Calculated properties

## Rb2MnGe2O6 [C2221]
r2SCAN results
magnetization M: 0.45 μB/atom

## rutile F2Ni [P42/mnm]
mBJ results
magnetization M: 0.00 μB/atom

## orthorhombic O8Ti2VW [Pmmm]
PBEsol results
magnetization M: 0.16 μB/atom

## Ti2Cl3Br3, sheet, +1% biaxial strain in its plane
PBE+rVV10L results
magnetization M: 0.25 μB/atom

## MnFeCoPd [P4mm]
WC results
magnetization M: 1.71 μB/atom

## monoclinic EuGaO3 [C2/m], uniaxial strain ε = +1.6% along [100]
r2SCAN results
magnetization M: 1.20 μB/atom

## L12 FePd3, under biaxial strain of +1.6% in the (110) plane
PBE results
magnetization M: 1.07 μB/atom
experimental value: unstrained FePd3 (Cu3Au type, Pm-3m): saturation moment per atom = 1.09 μB (0 K, ordered state)

## HfWTi2O8 [Pmmm]
PBE results
magnetization M: 0.09 μB/atom

## Te2V, 2D sheet, biaxially strained in plane by +3%
HSE06 results
magnetization M: 0.44 μB/atom

## hexagonal AlFe3Zr2 [P63/mmc]
PBE results
magnetization M: 0.56 μB/atom

## MoNiSi [F-43m]
LDA results
magnetization M: 0.32 μB/atom

## antiperovskite Fe3RhN [Pm-3m]
LDA (VWN) results
magnetization M: 1.63 μB/atom
experimental value: net moment = 1.66 μB/atom (from the saturation magnetisation)

## rhombohedral CuMn2NiSb2 [R3m]
RPBE results
magnetization M: 1.44 μB/atom

## rhombohedral CoFe [R-3m]
PBEsol results
magnetization M: 2.09 μB/atom
experimental value: CoFe (Pm-3m): saturation moment per atom = 2.5 μB (0 K)

## tetragonal Cr2LaO6Y [P4/mmm], using the LaYTi2O6 cell parameters
LDA results
magnetization M: 0.60 μB/atom

## rhombohedral Co3FeS8 [R-3], under biaxial strain of -2% in the (0001) plane
LDA results
magnetization M: 0.20 μB/atom

## Br4Cr4OS3, 2D sheet, biaxially strained in plane by +2%
PBE+U results
magnetization M: 1.00 μB/atom

## cubic ErMg [Pm-3m]
r2SCAN results
magnetization M: 1.46 μB/atom

## monoclinic IrLi2O3 [C2/m], uniaxial strain ε = +1% along [001]
PBEsol results
magnetization M: 0.17 μB/atom

## tetragonal HfLa2NiO6 [P4/mmm]
PBE results
remark: doubtful
magnetization M: 0.07 μB/atom

## trigonal S4SnV [P-3m1]
optB86b-vdW results
magnetization M: 0.10 μB/atom

## cubic Cs2CuF6 [Fm-3m]
PW91 results
magnetization M: 0.11 μB/atom

## orthorhombic O4VW [Cmmm]
PBE results
remark: not the ground state
magnetization M: 0.33 μB/atom

## Cl2CrGaS2, 2D sheet
RPBE results
magnetization M: 0.50 μB/atom